## orthorhombic Eu2PdPtGe6 (Amm2)
r2SCAN meta-GGA results
bulk modulus B0: 90 GPa

## rhombohedral PbBrI (R-3m), under biaxial strain of +1% in the (0001) plane
HSE06+D3 results
strain component in the direction normal to (0001): -1.015 %

## monoclinic BeZnCd4Se6 (Cm)
HSE06 hybrid DFT results
me*: 0.14 m_e

## half-Heusler LuNiSb (F-43m), 2 GPa
DFT (PBEsol) results
V/N: 19.4 Å³/atom
expt.: LuNiSb (F-43m) at ambient pressure: volume = 20.04 Å³/atom (diffraction)

## monoclinic GaNbO4 (C2/m)
HSE06+BSE results
lowest direct exciton binding energy: 1.025 eV
energy of the lowest optically active exciton: 4.657 eV
refractive index at 589 nm including excitonic effects: 2.163

## tetragonal GaBAs2 (P-4m2), 3 GPa
TASK results
computed VBM–CBM gap: 1.08 eV

## tetragonal ordered Al0.5In0.5N (P-4m2), +3% axial strain in the [100] direction
HSE06 hybrid DFT results
computed VBM–CBM gap: 2.13 eV
expt.: Al0.5In0.5N (alloy, wurtzite, P63mc): optical gap = 2.56 eV (film, sputtered on sapphire, degenerate n-type 10^20-10^21 cm-3, Burstein-Moss shifted)

## TiWS3Se (P3m1)
rVV10 results
E_f: -0.98 eV/atom

## tetragonal Nb7Au (P4/mmm), 8 GPa
DFT (PBEsol) results
lowest q = 0 optical phonon frequency ν_opt (minus sign if imaginary): 100.6 cm-1

## TaNbCo10 (C2/m)
DFT (PBEsol) results
net magnetic moment μ: 0.78 μ_B/atom

## monoclinic ordered In0.75Al0.25P (Pm)
r2SCAN meta-GGA results
crystallographic density Dx: 4.227 g/cm3
avg. NN distance rNN: 2.462 Å
lattice parameter a: 6.719 Å
b: 4.088 Å
lattice constant c: 7.085 Å
lattice parameter β (conventional cell): 90.06 °

## cubic K2HfRuO6 (Fm-3m)
HSE06 hybrid DFT results
remark: doubtful: it includes the strain energy of another functional's geometry
E_f: -1.86 eV/atom

## rhombohedral SrTiCl6 (R-3m)
HSE06+BSE results
lowest direct exciton binding energy: 2.442 eV
energy of the lowest optically active exciton: 1.850 eV

## rhombohedral NaTlSe2 (R3m)
r2SCAN0 results
computed direct gap Eg,dir: 1.538 eV

## triclinic TlHHfF6 (P1)
HSE06 hybrid DFT results
V/N: 19.8 Å³/atom

## Cd4Zn4S5Se3 (P3m1)
DFT (PBEsol) results
bulk modulus B0: 63 GPa

## K2YBiSe3S (Pm)
r2SCAN meta-GGA results
E_f: -1.51 eV/atom

## rhombohedral K3PS3 (R3m)
DFT (PBEsol) results
C33: 55.94 GPa
C44: 8.79 GPa
ν (Hill average): 0.280
aggregate compressional wave velocity VP: 3.785 km/s
polycrystalline shear wave velocity: 2.091 km/s
Debye temperature derived from elastic moduli: 232.1 K

## MAX-phase Zr2InN, under biaxial strain of -1% in the (11-20) plane
r2SCAN+SOC results
electronic DOS in a window of about ±0.2 eV centered on the Fermi energy: 0.398 states/eV per atom

## hexagonal CsLaTe2 (P6_3/mmc)
r2SCAN meta-GGA results
me*: 0.58 m_e

## LaNiCuGa (R3m), -1.5% uniaxial strain along [1-100]
HSE03 results
electronic DOS in a window of about ±0.2 eV centered on the Fermi energy: 0.610 states/eV per atom
⟨vF⟩: 4.407 10⁵ m/s
E(ε) − E(0): 1.124 meV atom⁻¹
uniaxial stress σ (positive in tension): -1.421 GPa

## Na2YSbTe4 (P2/m)
WC results
computed direct gap Eg,dir: 1.186 eV

## orthorhombic Al4N2AsSb (Pmm2)
mBEEF results
E_f: -0.56 eV/atom

## trigonal AlSiCN (P3m1), under biaxial strain of +2.4% in the (0001) plane, other dimensions fixed
vdW-DF-cx results
computed direct gap Eg,dir: 3.815 eV